First-principles data

* Ba3Sc2O5F2 (I4/mmm): HSE06 calculated VBM–CBM gap 5.6 eV
* GaAl4Cr2V5O18 (P-1): r2SCANh calculated VBM–CBM gap 1.6 eV
* Mg4InSbTe4 (Cm): HSE06 calculated VBM–CBM gap 2.3 eV
* NaBaHfSbO6 (P21/m): HSE06 calculated VBM–CBM gap 5.4 eV
* Sr16Ti15PoO48 (P-1): HSE06 calculated VBM–CBM gap 2.6 eV
* MnHf3Se7 (P-3): HSE06 calculated VBM–CBM gap 1.4 eV
* Ag2ScAlHf2Se8 (P2221): HSE06 calculated VBM–CBM gap 1.3 eV
* SrO (P63/mmc): HSE06 calculated VBM–CBM gap 4.8 eV; vs experiment: SrO (rocksalt, Fm-3m): band gap 6.1 eV (powder, O K-edge XES and XAS)
* SrCa3Hf4O12 (R3c): HSE06 calculated VBM–CBM gap 6.2 eV
* Ge2As2S6ClF (Cm): HSE06+D3 calculated VBM–CBM gap 2.9 eV
* Mg3Mn2(CN2)5 (C2/m): HSE06 calculated VBM–CBM gap 3.8 eV
* Na7InCl8 (P4/mmm): HSE06 calculated VBM–CBM gap 3.2 eV
* SrCeGd11Cu3O24 (P-1): HSE06 calculated VBM–CBM gap 2.2 eV
* Zr8Nb8SnSb7 (P4mm): r2SCAN calculated VBM–CBM gap 0.0 eV
* CsSc2O2N (P-3m1): r2SCAN+rVV10 calculated VBM–CBM gap 1.7 eV
* La2Pd2O7 (Fd-3m): HSE06 calculated VBM–CBM gap 2.0 eV
* TlBa4In3O10 (Pma2): HSE06 calculated VBM–CBM gap 1.7 eV
* CaSn2Te3 (P-3m1): HSE06 calculated VBM–CBM gap 1.0 eV
* LiSr4SbS3 (P63/mmc): r2SCAN+rVV10 calculated VBM–CBM gap 0.9 eV
* GeMoO5 (P4/n): r2SCAN+U calculated VBM–CBM gap 3.1 eV
* Sr7PbO8 (Fm-3m): HSE06 calculated VBM–CBM gap 3.8 eV
* LiAgZnGeO4 (Pc): HSE06 calculated VBM–CBM gap 2.6 eV
* Ni2GaO4 (Fd-3m): r2SCAN calculated VBM–CBM gap 0.0 eV
* HfOsN4 (Cmcm): HSE06 calculated VBM–CBM gap 1.0 eV
* LiInN (P-6m2): HSE06 calculated VBM–CBM gap 1.4 eV
* Cs12Ag6Bi5AuCl36 (P-1): HSEsol calculated VBM–CBM gap 1.0 eV
* CrRuB8 (P21/c): r2SCAN calculated VBM–CBM gap 0.0 eV
* UAl3 (Pm-3m): r2SCAN calculated VBM–CBM gap 0.0 eV; vs experiment: band gap 0 eV (a metal, no gap)
* MgBeSi2As4 (I-4): HSE06 calculated VBM–CBM gap 1.8 eV
* W8Sb16O47Se (P1): r2SCANh calculated VBM–CBM gap 1.9 eV
* Cd10P2O4S9F4 (P1): HSE06 calculated VBM–CBM gap 2.3 eV
* Ti4Nb2SnB10S2 (P-6m2): r2SCAN calculated VBM–CBM gap 0.0 eV